Task: estimate the r2SCAN result for trigonal Pd<sub>4</sub>Al<sub>9</sub>O<sub>16</sub> in P-3m1.
Answer: volume 9.9 Å³ per atom

Task: estimate the r²SCAN+rVV10 result for a body-centered tetragonal In(101)/hexagonal ZnO(0001)A junction.
Answer: shortest distance across 2.17 Å and interface dipole 0.454 eV

Task: estimate the r²SCAN+rVV10 with HSE06 band edges result for a rhombohedral CaCN<sub>2</sub>(11-20)/rhombohedral SrCN<sub>2</sub>(01-12) heterostructure.
Answer: valence offset (film less substrate) 0.167 eV and conduction offset (film less substrate) 0.613 eV

Task: estimate the r²SCAN+rVV10 with HSE06 band edges result for the Cu(111)/MoSe<sub>2</sub> monolayer junction (remark: this method failed a lab check: a barrier's change between two contacts, against spectra).
Answer: electron barrier 0.588 eV and hole barrier 1.22 eV

Task: estimate the r²SCAN+rVV10 result for a fluorite-type PtIn<sub>2</sub>(110)/tetragonal InGaSb<sub>2</sub>(100) [zincblende (110)] junction.
Answer: shortest distance across 2.71 Å and interface dipole 0.129 eV

Task: estimate the r²SCAN+rVV10 result for a cubic InAs(110)/tetragonal MnO<sub>2</sub>(110) junction.
Answer: work of separation 1.52 J/m², shortest distance across 2.12 Å and interface dipole -1.91 eV

Task: estimate the r²SCAN+rVV10 with HSE06 band edges result for Hf-ended SrHfO<sub>3</sub>(010) with a V(110) overlayer.
Answer: electron barrier 1.58 eV

Q: What does r²SCAN+rVV10 with HSE06 band edges give for a cubic BP(110)/cubic C(111) heterostructure, fit 4?
A: The valence offset (film less substrate) is 0.265 eV and the conduction offset (film less substrate) is -3.09 eV.

Task: estimate the r2SCAN result for Cu2ZnSnS4 in I-4.
Answer: volume 19.8 Å³ per atom
When it is measured, the volume is 20.02 Å³/atom (293 K, diffraction).

Q: What does r²SCAN+rVV10 with HSE06 band edges give for a rhombohedral Th<sub>3</sub>N<sub>4</sub>(0001)/tetragonal LuVO<sub>4</sub>(110) heterostructure?
A: The valence offset (film less substrate) is 3.34 eV and the conduction offset (film less substrate) is 1.15 eV.

Q: What does r2SCAN give for fluorite-type NiSi<sub>2</sub>?
A: The volume is 13.0 Å³ per atom.
In experiments on it, the volume is 13.17 Å³/atom (diffraction).

Q: What does r2SCAN give for the a-Al<sub>2</sub>Ba<sub>2</sub>O<sub>5</sub>/GaN interface (remark: a learned potential made the glass)?
A: The insulator density is 4.29 g/cm³ and the insulator's optical permittivity is 2.97.

Q: What does r²SCAN+rVV10 with HSE06 band edges give for a trigonal CaO<sub>2</sub>H<sub>2</sub>(0001)/rhombohedral Cs<sub>2</sub>O(0001) heterostructure, fit 2?
A: The valence offset (film less substrate) is -3.82 eV and the conduction offset (film less substrate) is 0.0540 eV.

Q: What does r²SCAN+rVV10 with HSE06 band edges give for a cubic ZnGa<sub>2</sub>O<sub>4</sub>(100)/cubic Ge(110) heterostructure, fit 3?
A: The valence offset (film less substrate) is -3.59 eV and the conduction offset (film less substrate) is 0.162 eV.

Q: What does r²SCAN+rVV10 give for a rutile IrO<sub>2</sub>(100)/hexagonal AlN(11-20) junction, fit 2?
A: The shortest distance across is 1.52 Å and the interface dipole is 1.30 eV.

Task: estimate the r2SCAN result for orthorhombic TiNb<sub>3</sub>V<sub>8</sub>B<sub>8</sub>C<sub>4</sub> in Cmmm.
Answer: formation energy -0.82 eV per atom